Calculated properties

rhombohedral Sn$_{2}$Si$_{5}$C$_{4}$Ge$_{3}$ (R3m), at 1 GPa
functional: GFN1-xTB (tight binding)
near-Fermi-level density of states (DOS, window half-width ≈ 0.4 eV): 0.234 states/eV per atom

orthorhombic iodotrifluoromethane (Cmc2$_{1}$), -1.5% (010) biaxial strain
functional: SevenNet-0+D3(BJ) (machine-learned potential)
volume per atom: 19.4 A^3/atom

Zn₃SSeTe (Imm2)
functional: GGA-PBEsol
remark: doubtful
direction-averaged optical dielectric constant: 7.747
mean long-wavelength refractive index: 2.783

trigonal NiTiCl$_{6}$ (P$\bar{3}$1m)
functional: vdW-DF-cx
volume per atom: 21.8 A^3/atom

tetragonal ZnPt$_{4}$Cr (P4/mmm)
functional: LDA
remark: not the ground state
magnetization M: 0.02 μB per atom

TaCo2Al5 (I4/mmm), at 1.5 GPa
functional: LDA
near-Fermi-level density of states (DOS, window half-width ≈ 0.2 eV): 0.213 states/eV per atom

Ti3PO2 (P-3m1)
functional: RPA@r2SCAN
formation energy per atom: -1.91 eV/atom

Mg2SnS4 (I-42m)
functional: GGA-PBEsol
remark: without LO-TO splitting
highest Γ-point phonon frequency: 350 cm^-1
observed: Mg2SnS4 (Pnma): highest zone-centre phonon 400 cm⁻¹ (Raman)

cubic carbon dioxide (Fm$\bar{3}$m), at 6 GPa
functional: r2SCAN+rVV10
computed band gap E$_{g}$: 0.00 eV

triclinic C$_{23}$H$_{11}$F$_{5}$O$_{2}$S$_{2}$ (P$\bar{1}$)
functional: HSE06+D3(BJ)
computed band gap E$_{g}$: 2.22 eV

C6H11NO5 (P1), +1.5% uniaxial strain along [010]
functional: DD-r2SCANH
computed lowest direct bandgap: 9.376 eV

tetragonal ZnFe$_{2}$RuC (P4/mmm), under uniaxial strain of +3.6% in the [001] direction
functional: mBEEF
near-Fermi-level density of states (DOS, window half-width ≈ 0.2 eV): 0.592 states/eV per atom
spin polarization near E$_{F}$: -61.58 %
highest spin magnetic moment among all atomic sites: 2.320 μB
strain energy E$_{s}$: 16.53 meV per atom
uniaxial stress (+ tensile, − compressive): 14.35 GPa

VSSe (Cm), spins ferromagnetic
functional: r2SCAN+D3(BJ)
lattice constant a: 12.52 Å
b-axis length: 3.248 Å
unit cell dimension c: 9.691 Å
ρ: 4.762 g/cm3
average nearest-neighbor distance: 2.392 Å
β (conventional cell): 120.7 degrees

BaNiSe3 (P63/mmc)
functional: GGA-PBEsol
computed band gap E$_{g}$: 0.00 eV

tetragonal SnAu$_{2}$Sb (P4/mmm), under uniaxial strain of -0.8% in the [110] direction
functional: PBEsol+D3
near-Fermi-level density of states (DOS, window half-width ≈ 0.2 eV): 0.443 states/eV per atom
Fermi velocity averaged over the Fermi surface: 11.46 10⁵ m/s

tetragonal Al$_{3}$RuFe$_{2}$ (P4/mmm)
functional: HLE17
near-Fermi-level density of states (DOS, window half-width ≈ 0.2 eV): 0.626 states/eV per atom
spin polarization near E$_{F}$: -53.47 %
highest spin magnetic moment among all atomic sites: 2.228 μB